Computed values

According to PBE+D3(BJ), WTaS₄ (P6̄m2, #187) has a volume of 18.1 Å³/atom. According to WC, ordered In₀.₅Ga₀.₅As (P3m1, #156) has a volume of 26.0 Å³/atom. At the LDA level, B2NSb (P3m1) shows a volume of 11.5 Å³/atom. According to PET-OMat-S (machine-learned potential), RuIrGeSi (Pmn2₁, #31) has a volume of 14.6 Å³/atom. According to SevenNet-l3i5 (machine-learned potential), Mg4PdZn (C2/m) (+0.5% uniaxial strain along [010]) (remark: doubtful: it relaxed to a cell whose proportions differ from the given one's by over 8%) has a volume of 18.9 Å³/atom. At the SevenNet-l3i5 (machine-learned potential) level, ordered Mg₀.₄Hg₀.₆Se (Imm2, #44) shows a volume of 29.4 Å³/atom. According to PET-OMAD-S (machine-learned potential), Mo₄VSi₁₀ (I4/mmm, #139) (at 2.5 GPa) has a volume of 13.0 Å³/atom. According to r²SCAN, Sn₄InPdAu₂ (P2/m, #10) (+0.75% biaxial strain in the (001) plane) has a volume of 23.9 Å³/atom. According to LDA, NiAs-type CrSb (P63/mmc) has a volume of 18.5 Å³/atom. Experimentally, it has a volume of 19.88 Å³/atom (diffraction). According to PET-OMAD-S (machine-learned potential), Al₃PAs₂ (P3m1, #156) (+1.2% biaxial strain in the (0001) plane) has a volume of 22.4 Å³/atom. According to LDA, PbSi₂C₂Sn (Imm2, #44) (at 3 GPa) has a volume of 16.9 Å³/atom. At the SevenNet-0 (machine-learned potential) level, La2YLuO6 (Pm) (-1.2% uniaxial strain along [010]) shows a volume of 15.2 Å³/atom. At the PET-OMAD-S (machine-learned potential) level, delafossite AgInO₂ (R3̄m, #166) shows a volume of 14.7 Å³/atom. When AgInO2 (R-3m) is measured, the volume is 14.63 Å³/atom (diffraction). According to MACE-MPA-0 (machine-learned potential), skutterudite Os₄YP₁₂ has a volume of 15.5 Å³/atom. At the PBE level, beta-MoGe2 (I4/mmm) shows a volume of 15.3 Å³/atom. As measured, MoGe2 (Pnma) has a volume of 15.65 Å³/atom (diffraction). At the r²SCAN level, GaAl₂YO₆ (R3, #146) shows a volume of 10.0 Å³/atom. According to r²SCAN, Zn₅CdS₆ (P3m1, #156) has a volume of 20.5 Å³/atom. At the PBE level, WNb₃O₈ (P2/m, #10) (-3% uniaxial strain along [010]) shows a volume of 11.7 Å³/atom. According to PBE, ordered PbHf₀.₅Ti₀.₅O₃ (P4mm, #99) (-0.8% biaxial strain in the (001) plane) has a volume of 13.9 Å³/atom. At the PBE+D3 level, ZnCd3Te4 (P-43m) shows a volume of 33.2 Å³/atom. At the WC level, wurtzite CdS (P6₃mc, #186) (-2.4% uniaxial strain along [11-20]) shows a volume of 24.4 Å³/atom. When unstrained CdS (P63mc) is measured, the volume is 25.12 Å³/atom (diffraction). According to r2SCAN+D3(BJ)-ATM, GaBNP (P3m1, #156) has a volume of 11.7 Å³/atom. According to vdW-DF2, W₂TiSi₂C₅ (R3m, #160) has a volume of 12.7 Å³/atom. According to PBE+D3(BJ), V₂WNbS₈ (P6̄m2, #187) (spins alternating (0001) planes) has a volume of 17.3 Å³/atom. According to PET-OMAD-S (machine-learned potential), Ni₃PtGeSi₃ (Pm, #6) has a volume of 12.9 Å³/atom. At the SCAN level, LiC (Immm, #71) shows a volume of 11.6 Å³/atom. Experimentally, it has a volume of 11.99 Å³/atom (diffraction). According to r²SCAN, Nb₃AsP₂ (C2, #5) (+0.8% biaxial strain in the (001) plane) has a volume of 16.7 Å³/atom. At the PBE level, GdH₃O₃ (P6₃/m, #176) (+0.5% biaxial strain in the (0001) plane) shows a volume of 9.3 Å³/atom. When unstrained GdH3O3 (P63/m) is measured, the volume is 9.00 Å³/atom (diffraction). According to PBE, PtCo (Pm3̄m, #221) has a volume of 13.8 Å³/atom. Experimentally, PtCo (P4/mmm) has a volume of 13.34 Å³/atom (diffraction). At the PBEsol level, Ti₄CP₂ (P6̄2m, #189) shows a volume of 13.4 Å³/atom. At the PBE level, hcp Cd shows a volume of 22.2 Å³/atom. In the lab, Cd (P63/mmc) shows a volume of 21.59 Å³/atom (diffraction). According to PBEsol, cubic AlLaO₃ (Pm3̄m, #221) (-3% uniaxial strain along [110]) has a volume of 10.5 Å³/atom. Experimentally, unstrained AlLaO3 (Pm-3m) has a volume of 11.08 Å³/atom (diffraction).